| Crystal | Symmetry | experiment | Functional | Result |
|---|---|---|---|---|
| AsCr2RbTe2 | P-6m2 | - | r2SCAN+rVV10 | maximum magnetic moment on an individual atom 3.06 μB; saturation magnetization 0.00 T; energy by which FM order is favored over the best competing order -90.6 meV per magnetic atom |
| GaNd5Sb3 | P63/mcm | - | r²SCAN | volume 28.5 Å³ per atom |
| Li3NbO4 | P3121 | Li3NbO4 (C2/m): volume = 9.39 Å³/atom (20 K, diffraction) | r²SCAN | volume 9.2 Å³ per atom |
| RbSbTe2 | R-3m | - | an optimally tuned hybrid (PBE-based) | tuned fraction of short-range exact exchange 21.3 %; spatial spread of the Wannier orbital on which the hybrid functional is tuned 4.86 Å² |